Simulation summary

With SCAN, we obtain for dolerophanite (Cu2O(SO4)) a μ_spin(Cu) of 0.69 Bohr magnetons. Experiment gives it an ordered moment of 0.86 μB (monoclinic dolerophanite, for Cu, 1.5 K, neutron powder diffraction).
With LDA, we obtain for Rb2CuCl4 (Cmce) a μ_spin(Cu) of 0.19 Bohr magnetons.
Calculations on monoclinic CuO with optB86b-vdW yield a μ_spin(Cu) of 0.00 Bohr magnetons. Experiment gives CuO (C2/c) an ordered moment of 0.6 μB (monoclinic, for Cu).
With RPBE, we obtain for Cu3Mg(OH)6Cl2 (P-3m1, trigonal) a μ_spin(Cu) of 0.61 Bohr magnetons.
With LDA, we obtain for BaCuB2O5 (C2, monoclinic) a μ_spin(Cu) of 0.57 Bohr magnetons.
With HSE06, we obtain for Y-211 (BaY2CuO5) a μ_spin(Cu) of 0.71 Bohr magnetons. In the lab, it shows an ordered moment of 0.55 μB (orthorhombic Pnma, for Cu, neutron diffraction).
Calculations on Ca2CuO3 (Immm, orthorhombic) with vdW-DF3-opt2 yield a μ_spin(Cu) of 0.23 Bohr magnetons. As measured, Ca2CuO3 (Immm) has an ordered moment of 0.09 μB (quasi one-dimensional corner-sharing Cu-O chain structure, single crystal, for Cu, zero-field muon spin relaxation).
With LDA, we obtain for CuSO4·5H2O (P-1) a μ_spin(Cu) of 0.67 Bohr magnetons.
With PBE, we obtain for CuSiO3·H2O dioptase a μ_spin(Cu) of 0.59 Bohr magnetons.
With PBE+D3, we obtain for santarosaite (CuB2O4) a μ_spin(Cu) of 0.64 Bohr magnetons.
Calculations on brown phase BaNd2CuO5 with revPBE+D3 (remark: 4f moments left out) yield a μ_spin(Cu) of 0.55 Bohr magnetons.
Calculations on Dy-211 (BaDy2CuO5) with HSE06 (remark: 4f moments left out) yield a μ_spin(Cu) of 0.71 Bohr magnetons.
Calculations on orthorhombic CuGeO3 (Pmma, orthorhombic) with HSE06+D3 yield a μ_spin(Cu) of 0.76 Bohr magnetons.
Calculations on monoclinic CuF2 with rev-vdW-DF2 yield a μ_spin(Cu) of 0.61 Bohr magnetons. In the lab, CuF2 (P21/c) shows an ordered moment of 0.75 μB (monoclinic distorted rutile, for Cu, neutron powder diffraction).
With revTPSS, we obtain for trippkeite (CuAs2O4) a μ_spin(Cu) of 0.66 Bohr magnetons.
With B3LYP, we obtain for Cs2CuCl4 (Pnma) a μ_spin(Cu) of 0.64 Bohr magnetons.